Computed values

| formula | symmetry | system | functional | remark | result | observed |
|---|---|---|---|---|---|---|
| rhombohedral LAO | R-3c | +1.6% uniaxial strain parallel to [1-100] | LAK | - | computed energy band gap 4.30 eV | unstrained LaAlO3 (R-3c): band gap 5.6 eV (single crystal, optical measurement) |
| wurtzite SiGe | - | (0001) in-plane biaxial strain of -2.4%, no out-of-plane cell relaxation | Tersoff (force field) | - | strain energy 17.32 meV atom⁻¹; mean in-plane stress σ∥ (positive = tensile) -5.769 GPa | - |
| Pb2ZrTiO6 (PZT 50/50) | R3m | (0001) in-plane biaxial strain of +1%, no out-of-plane cell relaxation | DFT (r2SCAN) | - | average nearest-neighbor distance 2.054 angstrom; smallest first-neighbour distance of titanium 1.892 angstrom; maximum first-shell Ti–neighbour separation r_max 2.113 angstrom | - |
| zinc-blende indium phosphide | - | - | PBE+D3(BJ) | - | V/N 25.4 A^3/atom | volume 25.27 Å³/atom (diffraction) |
| Ga2Al5P2As5 | R3m | - | PET-MAD-S 1.6 (machine-learned potential) | - | V/N 22.2 A^3/atom | - |
| zinc-blende aluminum nitride | - | +1.5% uniaxial strain parallel to [111] | DFT (r2SCAN) | - | V/N 10.5 A^3/atom | unstrained AlN (P63mc): volume 10.43 Å³/atom (diffraction) |
| ScNiSi | Pnma | - | DFT-PBE | - | a-axis length 6.421 angstrom; lattice parameter b 4.010 angstrom; lattice parameter c 6.949 angstrom | a = 6.392 Å (powder, Guinier X-ray diffraction, on the paper's own axes) |
| Sn3PbSeS3 | Imma | - | SevenNet-l3i5 (machine-learned potential) | - | V/N 26.2 A^3/atom | - |
| ScInO3 | Pm-3m | - | DFT (r2SCAN) | - | bulk modulus B 144 GPa | - |
| MgZnO2 | Pm | +1% biaxial strain in the (010) plane | GLLB-SC | - | hole conductivity effective mass (directional harmonic mean) 1.155 m_0 | - |
| HfWO5 | Pmma | pressure: 10 GPa | DFT-PBEsol | without LO-TO splitting | ω_max(Γ) 1023 cm⁻¹ | - |
| HfZr2TiSe8 | R3m | - | DFT-PBEsol | - | heat of formation -1.00 eV atom⁻¹ | - |
| Sc2Ni2SnTe | R3m | pressure: 3 GPa | DFT-PBEsol | - | volumetric strain -2.604 % | - |
| C15 yttrium dialuminide | - | - | DFT-PBEsol | - | V/N 20.0 A^3/atom | - |
| SnGe2N4 | R3m | - | PET-MAD-S 1.6 (machine-learned potential) | - | lowest zone-centre optic mode frequency (negative when imaginary) 129.8 cm⁻¹ | - |
| NbWO4 | Cmmm | - | DFT-PBE | - | a-axis length 7.037 angstrom; lattice parameter b 7.101 angstrom; lattice parameter c 2.798 angstrom; mass per unit volume 8.094 g/cm³; average nearest-neighbor distance 2.009 angstrom; smallest first-neighbour distance of tungsten 1.972 angstrom | - |
| TiSiO4 (titanium orthosilicate) | P2 | - | DFT-PBE | doubtful: it includes the strain energy of another functional's geometry | heat of formation -2.83 eV atom⁻¹ | - |
| MgAlSi | P4/nmm | - | DFT-PBEsol | - | heat of formation -0.04 eV atom⁻¹ | - |
| Al2TeSe | R3m | - | PBE+D3(BJ) | - | V/N 27.4 A^3/atom | - |
| AlAg | Pm-3m | - | EAM (force field) | - | V/N 17.9 A^3/atom | AlAg (R-3m): volume 17.18 Å³/atom (diffraction) |
| InGaSe2 | P-3m1 | biaxial ε∥ = -2.4%, (0001) plane | HSEsol | - | computed Eg^dir 1.645 eV | - |
| ZnSiO3 (zinc metasilicate) | C2/m | - | DFT (LDA) | doubtful | hole conductivity effective mass (directional harmonic mean) 1.855 m_0 | - |
| SrBeTiPb2 | P4/nmm | on the lattice of CaBeTiPb2 | r2SCAN+rVV10 | doubtful | net magnetic moment μ 0.38 μ_B/atom | - |
| In4S5Se | C2 | -0.5% uniaxial strain parallel to [100] | PET-OMAD-S (machine-learned potential) | - | V/N 22.5 A^3/atom | - |
| NbTi3O8 | C2/m | biaxial ε∥ = -2%, (001) plane | DFT-PBEsol | doubtful | density of states within about 0.4 eV of the Fermi energy 0.336 states/eV per atom | - |
| Sr2NbSnO6 | P4/mmm | - | SevenNet-0 (machine-learned potential) | - | bulk modulus B 140 GPa | - |
| Al2PAs | P3m1 | [1-100], [0001] shear strain component = +2.4% | DFT (LDA) | doubtful | average electron effective mass 0.32 m_0 | - |
| NbVN2 | Cm | - | DFT-PBEsol | - | mass per unit volume 7.456 g/cm³; average nearest-neighbor distance 2.100 angstrom; a-axis length 9.828 angstrom; lattice parameter b 5.674 angstrom; lattice parameter c 7.368 angstrom; lattice parameter β (conventional cell) 131.8 degrees | - |
| FePt2Ni9 | P4/mmm | +2% uniaxial strain along [001] | DFT (LDA) | - | net magnetic moment μ 0.74 μ_B/atom | - |
| HfGeSiS6 | P2 | - | DFT-PBE | - | mean distance between the S site and its first-shell neighbors 2.236 angstrom | - |
| HfTiO4 (hafnium titanate) | I-4m2 | biaxial ε∥ = +2.4%, (001) plane | DFT-PBEsol | - | hole conductivity effective mass (directional harmonic mean) 2.132 m_0; strain energy 12.62 meV atom⁻¹; mean in-plane stress σ∥ (positive = tensile) 6.907 GPa | - |
| VRh3O6 | Cmmm | - | DFT (r2SCAN) | - | maximum site-projected spin moment 1.810 μB | - |